First-principles data

1. Ca₂LaRuO₆ (space group #2), keeping the Ba₂LaRuO₆ lattice: HSE06 net magnetic moment 0.30 μB per atom
2. Cd₅Se₃Te₂ (space group #44), (010) biaxial strain, ε = -1.6%: PBEsol lowest optical phonon at the zone centre (negative if imaginary) 29.63 cm⁻¹
3. TiRuNiAl (space group #216): rMS-RPBEl volume 13.4 Å³ per atom
4. Sn₂P₂TeSe (space group #44): PET-OMat-S (machine-learned potential) lowest optical phonon at the zone centre (negative if imaginary) 24.99 cm⁻¹
5. cesium peroxide (space group #64), +2.25% strain along [010], no Poisson relaxation: r2SCAN (remark: without LO-TO splitting) highest zone-center phonon frequency 818 cm⁻¹ [measured: unstrained CsO (Immm): highest zone-centre phonon = 742.5 cm⁻¹ (powder, Raman)]
6. K2GeSeTe (space group P21/m): BLYP (remark: doubtful: it includes the strain energy of another functional's geometry) formation energy -0.83 eV per atom
7. CaPdAl₆ (space group #123), -2.4% equibiaxial strain in (001), other strain components zero: SG4 (remark: without LO-TO splitting) highest zone-center phonon frequency 434 cm⁻¹
8. BaSrRuCdO6 (space group Cm): PBEsol net magnetic moment 0.20 μB per atom
9. Pb2CdSnS4 (space group Pmm2): HSE06 (remark: doubtful: it includes the strain energy of another functional's geometry) formation energy -0.51 eV per atom
10. ilmenite-type calcium stannate, (0001) biaxial strain, ε = +2%: PBEsol volume 13.6 Å³ per atom [measured: unstrained CaSnO3 (R-3): volume = 13.29 Å³/atom (diffraction)]
11. Mo₃Co (space group #223): PBEsol density of states within about 0.4 eV of the Fermi level 1.130 states/eV per atom, spin polarisation near the Fermi level -16.00 %, largest spin moment on one atom 0.976 μB
12. Al3As2Sb (space group P3m1), +2% biaxial strain in the (0001) plane: PBEsol energy relative to the unstrained cell 8.133 meV/atom, mean in-plane stress, positive in tension 2.571 GPa